- BP in F-43m, on the lattice of BAs: r2SCAN+D3(BJ) theoretical smallest direct gap 3.418 eV; vs experimental value: BP (F-43m): smallest direct gap 4.25 eV (film, photo- and electroreflectance)
- TiCuAl in F-43m: r²SCAN (remark: without LO-TO splitting) highest zone-center phonon frequency 313 cm-1
- ordered BaSe0.75S0.25 in Pm-3m: GGA-PBEsol mean electron effective mass 0.40 m_e
- ScAl2N3 in P3m1: GGA-PBEsol lowest optical phonon at the zone centre (negative if imaginary) 118.1 cm⁻¹, mean lattice thermal conductivity at 300 K 88.00 W/(m K), lattice thermal conductivity across the c axis at 300 K 108.8 W/(m K), lattice thermal conductivity along the c axis at 300 K 46.37 W/(m K), mean lattice thermal conductivity at 300 K with a single isotope of each element 88.07 W/(m K)
- ordered Ge0.375Si0.625 in P-4m2: DFT-LDA formation energy 0.0 eV/atom
- TaNbCN in P3m1: WC formation energy -0.4 eV/atom
- B1 calcium selenide: PET-OMat-S (machine-learned potential) volume 27 Å³/atom
- half-Heusler HfNiSi: DFT-LDA volume 15 Å³/atom
- Sc4Se3N in Pm-3m: GGA-PBEsol density of states within about 0.4 eV of the Fermi level 0.440 states/eV per atom, highest zone-centre vibration of the computed cell 322.8 cm⁻¹
- half-Heusler ScNiSb in F-43m: r²SCAN theoretical smallest direct gap 1.360 eV
- AlB2-type TaB2 in P6/mmm, -3% biaxial strain in the (11-20) plane: r²SCAN (remark: without LO-TO splitting) highest zone-center phonon frequency 906 cm-1
- cubic BAs in F-43m, +1.2% biaxial strain in the (111) plane: r²SCAN mean electron effective mass 0.29 m_e